Computed values

Ag2CdGeSe4 (Pna21); DFT (r2SCAN); atomic volume: 26.4 Å3/atom
chalcopyrite CuBSe₂; r2SCAN+rVV10; atomic volume: 16.7 Å3/atom
La₄Ti₅Si₄O₂₂ (C2/m); DFT (r2SCAN); atomic volume: 12.1 Å3/atom
ZnGa₄As₄S (R3m); hybrid DFT (HSE06); atomic volume: 22.5 Å3/atom
NiAs-type MgTe; HSEsol; atomic volume: 25.6 Å3/atom; vs lab value: MgTe (P63mc): volume = 33.00 Å³/atom (diffraction)
Yb₃Pd₄Ge₄ (Immm); DFT (r2SCAN); atomic volume: 18.5 Å3/atom
Li₄Co₃Sn₃Sb₂O₁₆ (Cm); r2SCAN+U+rVV10; atomic volume: 11.1 Å3/atom
BaBi3 (Pm-3m); r2SCAN+rVV10; atomic volume: 33.3 Å3/atom